DFT results

Formula; Space group; Case; Method; Volume [Å³ per atom]; expt.
AgIn2; R3m, No. 160; -; SevenNet-0 (machine-learned potential); 23.6; AgIn2 (I4/mcm): volume 22.17 Å³/atom (diffraction)
K5AuCO; R3m, No. 160; -; SevenNet-0 (machine-learned potential); 36.1; -
Li7Mg; P-6m2, No. 187; +0.8% equibiaxial strain in (0001); MACE-MPA-0 (machine-learned potential); 20.3; -
scandium tantalate; I-4m2, No. 119; uniaxial strain ε = -1.5% along [100]; DFT-PBEsol; 13.1; -
cristobalite-type boron phosphate; I-4, No. 82; -; DFT-PBEsol; 10.7; volume 10.38 Å³/atom (diffraction)
Sn5Ge11; P3m1, No. 156; -; revPBE+D3(BJ); 26.4; -
MnP-type nickel monosilicide; -; -; PET-OMat-S (machine-learned potential); 12.1; volume 12.09 Å³/atom (diffraction)
TiNbO4; Cmmm, No. 65; -; PET-OMat-S (machine-learned potential); 11.5; -
SiC7; P-43m, No. 215; -; non-SCC DFTB+LJ (tight binding); 7.3; -
B1 scandium mononitride; -; -; DFT-PBE; 11.5; volume 10.94 Å³/atom (diffraction)
stannic bromide; P21/c, No. 14; under 4 GPa pressure; PET-OMAD-S+D3(BJ) (machine-learned potential); 26.8; SnBr4 (P21/c) at ambient pressure: volume 38.96 Å³/atom (diffraction)
B1 indium(III) arsenide; -; uniaxial strain ε = -0.8% along [110]; PET-MAD-S 1.6 (machine-learned potential); 22.9; unstrained InAs (F-43m): volume 27.79 Å³/atom (diffraction)
EuPtGa; Pnma, No. 62; -; PBE+U; 21.8; -
Pt6CoNiSi8; Cm; -; DFT-PBEsol; 14.1; -
TmZrSb; I4/mmm, No. 139; uniaxial strain ε = +2.4% along [110]; PET-OMat-S (machine-learned potential); 25.1; -
Cu2CoAl; P-3m1, No. 164; uniaxial strain ε = +1.5% along [0001]; DFT-r2SCAN; 12.3; -
Sb2B3N5; R3m, No. 160; under 2.5 GPa pressure; DFT-PBEsol; 9.3; -
Mn2FePtNi12; Pmmm, No. 47; -1% equibiaxial strain in (010); MACE-MPA-0 (machine-learned potential); 11.5; -
NbPt2Se6; C2/m; -; vdW-DF-cx; 21.8; -
MgZn2O3; C2/m, No. 12; -1.5% equibiaxial strain in (001); DFT-PBEsol; 9.4; -
Sn3SiC4; P-43m; P-42m order; DFT-PBE; 14.7; -
Sr2HfSnO6; P4/mmm, No. 123; -; DFT-PBEsol; 13.6; -
zirconium mononitride; P63/mmc, No. 194; -; DFT-PBEsol; 11.8; ZrN (Fm-3m): volume 11.99 Å³/atom (diffraction)
Pb6SeTe5; P-3m1, No. 164; uniaxial strain ε = -2% along [11-20]; DFT-r2SCAN; 33.7; -